Simulation summary

Crystal & Space group & System & Method & Volume per atom [Å^3/atom] & expt. \\
\hline
indium aluminum nitride InAlN2 & Cm & (100) in-plane biaxial strain of -1.2% & DFT-PBEsol & 12.6 & - \\
LiF & Fm-3m & - & optB88-vdW & 8.2 & volume 8.17 Å³/atom (diffraction) \\
barium copper titanium oxide BaCuTiO4 & I4mm & - & DFT-PBEsol & 12.5 & - \\
indium gallium aluminum antimonide InGaAl2Sb4 & Cm & - & DFT-r2SCAN & 30.7 & - \\
Pb4SSe3 & Pmm2 & - & r2SCAN+rVV10 & 28.4 & - \\
Pb2TiHfO6 & P4/mmm & at 8 GPa & DFT-r2SCAN & 12.6 & - \\
cobalt nickel oxide CoNiO2 & P2/m & (010) in-plane biaxial strain of -2% & CHGNet 0.3.0 (machine-learned potential) & 9.4 & - \\
W2CuAl5 intermetallic & P4/mmm & under uniaxial strain of -0.8% in the [100] direction & SevenNet-l3i5 (machine-learned potential) & 14.7 & - \\
TiSi7C8 & P3m1 & -4.5% biaxial strain in the (0001) plane & PET-OMat-S (machine-learned potential) & 10.0 & - \\
Hg3Zn intermetallic & Pm-3m & - & DFT-PBEsol & 21.0 & - \\
cesium tantalum telluride CsTaTe3 & P6_3/mmc & - & DFT-r2SCAN & 37.5 & - \\
IrPd intermetallic & P-3m1 & - & DFT-PBE & 14.8 & - \\